GeNa₂S₃ (Cmc2₁) | GGA-PBEsol | E_f -0.83 eV/atom
LiIr2Zn2 (R-3m) | r2SCAN+rVV10, from the optical spectrum | intraband plasma energy ħω_p 5.27 eV
H₃LiO₅Se (Cc) | r²SCAN | high-frequency relative permittivity 2.30 | lowest zone-centre optical mode frequency 28 cm^-1 | highest Γ-point phonon frequency including LO–TO splitting 2958 cm^-1
BrIn (Cmcm) | HSE | calculated minimum vertical gap between the valence and conduction bands 1.58 eV; vs experimental value: smallest direct gap 2.33 eV (2 K, polarised reflection)
S₂SeTa (P2₁/m) | vdW-DF3-opt2 | E_f -0.83 eV/atom
SbSeI (P3m1), gap: own, wavelength: 589, thickness: 500 | r2SCAN+D4 | calculated blueshift of the optical absorption onset from the electronic band gap 0.07 eV | calculated EP at the smallest direct gap 2.00 eV | spread in the absorption edge across light polarizations 0.00 eV | α(589 nm) 21.10 per μm | photovoltaic efficiency limit for an absorber thickness of 500 nm 30.5 % | refractive index at a wavelength of 589 nm 4.20
CRu₂SiTh (Cmcm) | GGA-PBEsol | net magnetic moment μ 0.00 Bohr magnetons per atom
HgNbO₃ (I4₁22) | r²SCAN | calculated EP at the smallest direct gap 0.72 eV
NaZn4As3 (R-3m) | GGA-PBEsol | λep (hole-doped, 0.1 h⁺/atom) 0.46 | logarithmic average phonon frequency ω_log at 0.1 holes per atom 8.8 meV | anisotropic Tc at a doping of 0.1 holes per atom 0.8 K | superconducting critical temperature Tc at a hole concentration of 0.1 per atom 0.7 K
AuGeSc₂Te₅ (P2/m) | r2SCAN, of the electrons alone, at long wavelengths | birefringence 1.127 | optical index n 3.717
Hf₃NiTe₂Zr₃ (I4mm) | r²SCAN | net magnetic moment μ 0.00 Bohr magnetons per atom
H₄MgSr (Cmc2₁) | r2SCAN, of the electrons alone, at long wavelengths | optical index n 1.951 | birefringence 0.021
Cs₂O₃Pb (Cmcm) | HSE06 with spin-orbit coupling | valley splitting energy at the top of the valence band with the HSE06 hybrid functional 0.000 meV
LiMg₂Te₃Tl (P3m1) | r²SCAN | crystal density 4.76 g/cc | E_compound − E_competing phases 18 meV per atom | cohesive energy (E_coh) 2.90 eV/atom
Hf₂S₃Zr₂ (P-3m1) | r²SCAN | atomic volume 18.6 Å³ per atom
Ca3Cd(TeO3)4 (P-1) | r²SCAN | E_f -1.88 eV/atom
Ba₃O₉W₂ (Cm) | r²SCAN | net magnetic moment μ 0.00 Bohr magnetons per atom
In₈IrLa₂ (P4/mmm) | GGA-PBEsol | ωln 10.3 meV | product λ⟨ω²⟩ of EPC constant and mean square phonon frequency 48 meV²
BBiF₆ (P2₁) | r2SCAN+rVV10 | calculated energy band gap 5.86 eV
O₄Sr₂Zr (Pbca) | r2SCAN, averaged at 300 K | mean hole effective mass mh* 4.43 m₀
Mg3Ni20P6 (Fm-3m) | r²SCAN | spin polarization of the current (negative for minority spin) 0.0 % | smallest principal plasma frequency 1.16 eV | maximum plasma frequency over all directions 1.16 eV | ρλ 79.8 10⁻¹⁶ Ω m² | product of bulk resistivity and mean free path along the most favourable axis 79.8 10⁻¹⁶ Ω m² | resistivity scaling figure of merit ρ0 × λ (worst axis) 79.8 10⁻¹⁶ Ω m²
CoGeHSc (P4/nmm) | GGA-PBEsol | bulk resistivity at room temperature 27.8 micro-ohm cm
Bi2CdS4 (Fd-3m) | r2SCAN+D4 | crystal density 5.85 g/cc
BCuSe₂ (P-4m2) | HSE | atomic volume 17.1 Å³ per atom